First-principles data

We ran GGA-PBEsol on cubic Rh3GdC (Pm-3m, no. 221) and found that its net magnetization is 1.40 μ_B/atom. Experimentally, Rh3GdC (Pm-3m) has a saturation moment per atom of 1.402 μB (cubic perovskite, powder, in a saturating field, SQUID magnetometry).